DFT-PBEsol run on MnSeO4 (Cmcm), spins alternating (001) planes finished: atomic volume = 13 Å³ per atom; vs observed: MnSeO4 (Pnma): volume = 13.39 Å³/atom (diffraction)
PBE+U run on Na4BaGdSi8 (sodium barium gadolinium silicide) (Ima2, No. 46) finished: atomic volume = 24 Å³ per atom
PET-OMAD-S (machine-learned potential) run on Pb2SeTe (P4/mmm, No. 123), ε_[110] = +1.5%, uniaxial finished: atomic volume = 32 Å³ per atom
revPBE+D3 run on rocksalt caesium chloride finished: atomic volume = 46 Å³ per atom; vs observed: volume = 43.24 Å³/atom (diffraction)
DFT-PBEsol run on GaSrGeH (P3m1, No. 156), +1% biaxial strain parallel to (10-10) finished: atomic volume = 19 Å³ per atom
AM05 run on L10 FeNi (P4/mmm), -1% biaxial strain in the (001) plane finished: atomic volume = 11 Å³ per atom; vs observed: unstrained FeNi (P4/mmm): volume = 11.49 Å³/atom (diffraction)
PET-OMAD-S (machine-learned potential) run on ZrTa6C7 (zirconium tantalum carbide) (R-3m, No. 166), external pressure of 8 GPa finished: atomic volume = 11 Å³ per atom
DFT-PBEsol run on In6AlAs7 (Cm), +0.8% uniaxial strain along [100] finished: atomic volume = 27 Å³ per atom
DFT-PBEsol run on ZrTi7Si8 (zirconium titanium silicide) (Amm2, No. 38) finished: atomic volume = 15 Å³ per atom
DFT-PBEsol run on Ga4In4ScY3N12 (P3m1, No. 156) finished: atomic volume = 12 Å³ per atom
PBE+U run on KTl2CrF6 (Fm-3m) finished: atomic volume = 18 Å³ per atom
DFT-PBE run on ScCuF4 (scandium copper fluoride) (R-3m, No. 166) finished: atomic volume = 12 Å³ per atom
Stillinger-Weber (force field) run on Hg4Te3Se (P-43m) finished: atomic volume = 32 Å³ per atom
DFT-PBEsol run on Mn-Fe-Ni compound MnFeNi2 (Pmmm, No. 47), +1.6% biaxial strain parallel to (001) (remark: not the ground state) finished: atomic volume = 11 Å³ per atom
DFT-PBE run on HfRu2IrO8 (hafnium ruthenium iridium oxide) (C2/m, No. 12), ε_[100] = +1.2%, uniaxial finished: atomic volume = 11 Å³ per atom
PET-OMAD-S+D3(BJ) (machine-learned potential) run on cubic disilver oxide, -0.8% biaxial strain parallel to (001) finished: atomic volume = 17 Å³ per atom; vs observed: unstrained Ag2O (Pn-3m): volume = 17.98 Å³/atom (diffraction)
GFN1-xTB (tight binding) run on NbMoS4 (niobium molybdenum sulfide) (P-6m2, No. 187), +4.5% biaxial strain parallel to (0001) finished: atomic volume = 18 Å³ per atom
DFT (LDA) run on NiPdTe2Se2 (P2/m, No. 10) finished: atomic volume = 20 Å³ per atom
DFT-PBEsol run on half-Heusler NiHfSi, external pressure of 8 GPa finished: atomic volume = 15 Å³ per atom
DFT-PBE run on SmSbTe (P4/nmm, No. 129) finished: atomic volume = 30 Å³ per atom
PET-MAD-S 1.6 (machine-learned potential) run on W3MoO12 (Amm2) finished: atomic volume = 14 Å³ per atom
PET-OMat-S+D3(BJ) (machine-learned potential) run on AlInAsSb (P3m1, No. 156) finished: atomic volume = 29 Å³ per atom
DFT-PBEsol run on PbSi9 (lead silicide) (C2, No. 5) finished: atomic volume = 17 Å³ per atom
PET-OMat-S+D3(BJ) (machine-learned potential) run on thortveitite-type cadmium diarsenate (C2/m, No. 12) finished: atomic volume = 14 Å³ per atom; vs observed: volume = 13.55 Å³/atom (293 K, diffraction)